BLYP gives B2AlSb3 (No. 156) a cell volume per atom of 23.3 Å³/atom.

Experiment gives unstrained MoN (P63mc) a volume of 10.01 Å³/atom (diffraction). PET-OMat-S (machine-learned potential) gives NiAs-type MoN (No. 194) (-2.4% biaxial strain in the (10-10) plane) a cell volume per atom of 9.8 Å³/atom.

GGA-PBE gives ZnPbNa2Br6 (No. 123) (at 1.5 GPa) a cell volume per atom of 34.1 Å³/atom.

When Ge (Fd-3m) is measured, the volume is 22.63 Å³/atom (298 K, diffraction). GGA-PBEsol predicts that β-tin Ge (No. 141) has a cell volume per atom of 18.5 Å³/atom.

GGA-PBE gives NiFeB2 (No. 119) (-2.4% biaxial strain in the (001) plane) a cell volume per atom of 7.8 Å³/atom.

GFN1-xTB (tight binding) gives MoWS3Se (No. 156) (-2% biaxial strain in the (0001) plane) a cell volume per atom of 17.1 Å³/atom.

MACE-MPA-0+D3(BJ) (machine-learned potential) gives GaB3N2P2 (Pmm2) a cell volume per atom of 13.6 Å³/atom.

PBE+D3(BJ) predicts that GaInSe2 (No. 160) (+1% biaxial strain in the (0001) plane) has a cell volume per atom of 27.0 Å³/atom.

SevenNet-0 (machine-learned potential) gives Zr2AlLiO6 (No. 123) a cell volume per atom of 13.6 Å³/atom.

In experiments on unstrained Ni3Fe (Pm-3m), the volume is 11.14 Å³/atom (diffraction). GGA-PBEsol predicts that Ni3Fe (R-3m) (+0.5% biaxial strain in the (11-20) plane) has a cell volume per atom of 10.6 Å³/atom.

MACE-MPA-0 (machine-learned potential) predicts that V2TiZrN4 (No. 10) (-1.2% biaxial strain in the (001) plane) has a cell volume per atom of 9.6 Å³/atom.

In the lab, TaGe2 (P6222) shows a volume of 15.79 Å³/atom (diffraction). PET-OMAD-S (machine-learned potential) gives TaGe2 (No. 70) a cell volume per atom of 15.8 Å³/atom.